At the GGA-PBEsol level, Cu5Sc3(111) surface (space group P4/mmm) shows a surface energy of 1.6 J/m2.

According to HSE, Nb2Ti6Sr7O24 (space group R32) has a net magnetic moment μ of 0.0 Bohr magnetons per atom.

According to r²SCAN, spinel zinc thioaluminate has an E_b (hydrogenic donor) of 61.6 meV, an effective Bohr radius of a hydrogenic donor of 11.1 Å and a static dielectric constant for point-charge screening of 10.5.

According to HSE, Mg2NiZn2Ge (space group C2/m) has an average volume per atom of 16 Å3/atom.

According to r²SCAN, Pt2Ru5Zr4Hf2 (space group I4/mmm) has a Young's modulus of 224 GPa.

According to DD-RSH-CAM with spin-orbit coupling, LiAcMo6Se6S2 (space group P1) has a calculated energy band gap of 1.4 eV.

According to r²SCAN+rVV10, ZnLi6GeSi2Te2Se8 (space group C2) has an average volume per atom of 24 Å3/atom.

At the an estimate of Ce³⁺'s light (PBEsol ΔSCF and a learned potential's force constants) level, LaYB2O6 (space group Pmn21) shows an estimated Stokes shift of the Ce³⁺ emission of 0.21 eV and an estimated PL linewidth of each Ce(III) doublet component at T = 300 K of 186 meV.